HSE06 hybrid DFT gives Al5Cu3NiIr in No. 99 a volume per atom of 12.9 Å³ per atom.
SevenNet-l3i5 (machine-learned potential) gives Pd12In3Sn in P4/mmm a formation enthalpy of -0.46 eV/atom.
rVV10 predicts that NbVS2Se2 in P-3m1 (no spin) has a density of states within about 0.4 eV of the Fermi energy of 0.637 states/eV per atom.
r2SCAN meta-GGA gives SnIn4Ni3 in No. 99 a lattice constant a of 3.119 Å, a c-axis lattice parameter of 14.94 Å, a density ρ of 8.619 g/cm^3 and an average nearest-neighbor distance ⟨d_NN⟩ of 2.760 Å.
DFT (PBEsol) gives Ag4Sr in No. 139 ((100) plane strained biaxially by -0.8%) a density of states within about 0.2 eV of the Fermi energy of 0.363 states/eV per atom, an E(ε) − E(0) of 0.228 meV per atom and a mean biaxial stress (tension positive) of -0.312 GPa.
SevenNet-l3i5 (machine-learned potential) predicts that Zr2La2O7 in No. 227 has a volume per atom of 14.7 Å³ per atom. Experimentally, Zr2La2O7 (Fd-3m) has a volume of 14.26 Å³/atom (diffraction).
PET-MAD-S 1.6+D3(BJ) (machine-learned potential) predicts that Bi2S2ICl in No. 156 has a VRH shear modulus G of 12.95 GPa, a Young's modulus (Voigt–Reuss–Hill average) of 32.98 GPa, a single-crystal elastic constant C11 of 58.26 GPa, a single-crystal elastic constant C12 of 23.00 GPa, a single-crystal elastic constant C13 of 11.95 GPa and a single-crystal elastic constant C33 of 27.58 GPa.
r²SCAN+rVV10 gives CrZn2S4 in No. 40 a magnetic moment per atom of 0.29 μB/atom.